First-principles data

ordered W0.5Mo0.5Se2 (P-3m1, no. 164); HSE06 hybrid DFT; theoretical max. energy gap near E_F: 1.244 eV; theoretical energy of the lowest unoccupied state relative to the highest occupied state: 1.244 eV [lab value: W0.5Mo0.5Se2 (monolayer, P63/mmc): optical gap 1.65 eV (monolayer, 12 K, photoluminescence)]
Ag2Au (P-3m1, no. 164), (10-11) surface, 7.2 Å film; revPBE; theoretical VBM–CBM gap: 0.00 eV
CoTiZrSi2 (I-4m2, no. 119); DFT (PBEsol); lattice constant a: 3.758 Å; c-axis length: 10.59 Å
SrAgCoAs2 (P4/nmm), (100) surface, 4.4 Å film; DFT (PBE); density of electronic states g(E) within roughly 0.2 eV on either side of the Fermi level: 0.724 states/eV per atom
M'-TaYO4 (P2/c, no. 13); DFT (PBE); density: 7.369 g/cm^3; average nearest-neighbor distance: 1.984 Å; lattice constant a: 5.141 Å; b: 5.526 Å; c-axis length: 5.330 Å; conventional-cell β: 96.43 deg [lab value: a = 5.109, c = 5.296 Å (powder, synchrotron X-ray diffraction, on the paper's own axes); TaYO4 (M' monoclinic, P2/c): density 7.55 g/cm³ (lightly doped phosphor)]
BiIn (P4/nmm, no. 129), (100) surface, 7.3 Å film; DFT (PBEsol) (remark: doubtful); density of electronic states g(E) within roughly 0.2 eV on either side of the Fermi level: 0.514 states/eV per atom
PbSiGe2 (R3m, no. 160), (11-20) surface, 6.2 Å film; DFT (PBE) (remark: doubtful: it includes the strain energy of another functional's geometry); E_surf: 0.50 J m⁻²
ordered GaSe0.5S0.5 (P3m1, no. 156), neutral gallium-on-selenium antisite (GaSe) (site 4 of 4), 48-atom cell, from the pure elements; PET-OMat-S+D3(BJ) (machine-learned potential); formation energy E_f: 3.03 eV
NaBiO2 (C2/c); MACE-MPA-0 (machine-learned potential); atomic volume: 16.0 Å³/atom [lab value: volume 15.60 Å³/atom (diffraction)]
MoNbS2Se2 (P-6m2, no. 187), neutral vacancy on the molybdenum sublattice (VMo), 24-atom cell, from the pure elements; r²SCAN+rVV10 (remark: doubtful: it includes the strain energy of another functional's geometry); formation energy E_f: 5.43 eV
InAl3O6 (R3), neutral In vacancy, 40-atom cell; DFT (PBE); mean radial displacement of the defect's first coordination shell (positive outward): 0.083 Å; max. displacement of host atoms: 0.270 Å
SnO2 (P3121, no. 152), (0001) surface, 10.4 Å film; DFT (PBEsol); average nearest-neighbor distance: 1.939 Å; slab thickness between the outermost nuclei: 8.164 Å; closest atom–atom distance: 1.916 Å
CdSnO3 (C2/m), Zn substituting for Cd, 1 in 6; DFT (PBEsol); lattice constant a: 11.85 Å; b: 3.246 Å; c-axis length: 7.377 Å; ⟨d_NN⟩ (dopant site, 4-fold coordination): 1.990 Å; lattice volume change on a per-atom basis: -1.263 %
ordered Zr0.2Ti0.8N (I4/m, no. 87), (001) surface, 4.3 Å film; r2SCAN meta-GGA (remark: doubtful); density of electronic states g(E) within roughly 0.2 eV on either side of the Fermi level: 0.481 states/eV per atom
CuInSSe (Cc), (010) surface, 8.1 Å film; DFT (PBE); theoretical minimum direct band gap: 0.653 eV [lab value: bulk CuInSSe (alloy, I-42d): band gap 1.2 eV]
B1 MgO, neutral hydrogen in an interstitial position (H_i), 32-atom cell; AM05; theoretical max. energy gap near E_F: 2.317 eV; theoretical energy of the lowest unoccupied state relative to the highest occupied state: 0.861 eV [lab value: undoped MgO (magnesia, Fm-3m): band gap 7.8 eV]
InB3N2P2 (P21/m, no. 11); PBE+D3(BJ); atomic volume: 13.5 Å³/atom
GaIn2N3 (Pm, no. 6), neutral gallium self-interstitial (Ga_i), 24-atom cell, from the pure elements; DFT (PBEsol); formation energy E_f: 5.29 eV
LiYSi (P-62m, no. 189), (10-10) surface, 12.0 Å film; DFT (PBEsol); average nearest-neighbor distance: 2.734 Å; slab thickness between the outermost nuclei: 10.81 Å; closest atom–atom distance: 2.629 Å
MgCNi3 (R-3m, no. 166), nitrogen-on-carbon substitution (NC), 1 in 7; PET-OMat-S (machine-learned potential); substitution energy E_sub: -0.34 eV
CuAuCs6O2 (P-6m2, no. 187), neutral vacancy on the cesium sublattice (VCs) (site 2 of 2), 30-atom cell, from the pure elements; MACE-MPA-0 (machine-learned potential); formation energy E_f: 0.92 eV
TaTiSi4 (Amm2, no. 38), (010) surface, 5.3 Å film; DFT (PBEsol); density of electronic states g(E) within roughly 0.2 eV on either side of the Fermi level: 0.632 states/eV per atom
AlIn2As3 (P3m1, no. 156), (11-20) surface, 8.4 Å film; DFT (PBE); electron affinity χ: 3.90 eV
Ge3SSeTe (Cm, no. 8); DFT (PBE); lattice constant a: 17.64 Å; b: 4.006 Å; c-axis length: 4.259 Å; density: 5.099 g/cm^3; average nearest-neighbor distance: 2.616 Å; conventional-cell β: 98.97 deg